First-principles data

tetragonal Ta5In11 (P4mm) was studied in DFT-r2SCAN, where its E_form equals 0.23 eV/atom.
tetragonal Rh4Zn3P (I4/mmm) was studied in DFT-HSE06 (remark: doubtful: it includes the strain energy of another functional's geometry), where its E_form equals -0.67 eV/atom.
Within DFT-PBEsol, rhombohedral Mg3Sn2S2Te3 (R3m) is found to have an E_form of -0.72 eV/atom.
Within DFT (LDA), CsSiS3 (P-1) (remark: doubtful: it includes the strain energy of another functional's geometry) is found to have an E_form of -1.13 eV/atom.
Within r2SCAN+rVV10, tetragonal BaPbO2 (P4/mmm) is found to have an E_form of -1.97 eV/atom.
trigonal PtAg2CuIn2 (P3m1) was studied in revTPSS (remark: doubtful: it includes the strain energy of another functional's geometry), where its E_form equals -0.12 eV/atom.
Within SCAN, triclinic In2Si4O11 (P-1) (remark: doubtful: it includes the strain energy of another functional's geometry) is found to have an E_form of -2.51 eV/atom.
Within DFT-r2SCAN, trigonal IrCoPbO6 (P-31m) is found to have an E_form of -0.96 eV/atom.
tetragonal BaRu2SiP (I4mm) was studied in rSCAN (remark: doubtful: it includes the strain energy of another functional's geometry), where its E_form equals -0.86 eV/atom.
theta-Ni2Si was studied in DFT-r2SCAN, where its E_form equals -0.49 eV/atom. As measured, Ni2Si (Pnma) has a formation enthalpy of -141 kJ/mol (thermochemical value of Oelsen and Samson-Himmelstjerna).
Within PET-OMat-S (machine-learned potential), rhombohedral In3AlP4 (R-3m) is found to have an E_form of -0.06 eV/atom.
tetragonal Ta4TiNbFe2 (P4/mmm) was studied in rMS-RPBEl (remark: doubtful: it includes the strain energy of another functional's geometry), where its E_form equals -0.05 eV/atom.
Within r2SCAN+rVV10, monoclinic CdHgS2 (P21/m) is found to have an E_form of -0.44 eV/atom.
tetragonal PbMgSe2 (P4/mmm) was studied in DFT-PBEsol, where its E_form equals -0.52 eV/atom.
Within PET-OMat-S (machine-learned potential), orthorhombic Co4CuNiAl2 (Cmmm) is found to have an E_form of -0.19 eV/atom.
Within RPA@r2SCAN, tetragonal InTaNi2 (P4/mmm) is found to have an E_form of -0.18 eV/atom.
Within DFT-PBEsol, trigonal V3Si5C8 (P3m1) is found to have an E_form of 0.02 eV/atom.
cubic CuPo (F-43m) was studied in optB88-vdW, where its E_form equals 0.18 eV/atom.
Within PET-OMat-S (machine-learned potential), tetragonal Lu3Co2Zn (P4/mmm) is found to have an E_form of -0.30 eV/atom.
Sc2TaCo2 (Cmmm) was studied in DFT-PBEsol, where its E_form equals -0.17 eV/atom.
Fe2Co3Pt (P-3m1) was studied in PET-OMat-S (machine-learned potential), where its E_form equals -0.05 eV/atom.
tetragonal Ti4CrMoCo2 (P4/mmm) was studied in MS-B86bl, where its E_form equals -0.24 eV/atom.
hexagonal ScTe (P63/mmc) was studied in DFT-HSE06 (remark: doubtful: it includes the strain energy of another functional's geometry), where its E_form equals -1.30 eV/atom.
Within DFT-HSE06, monoclinic GdIn4 (P21/m) (remark: doubtful: it includes the strain energy of another functional's geometry) is found to have an E_form of -0.34 eV/atom.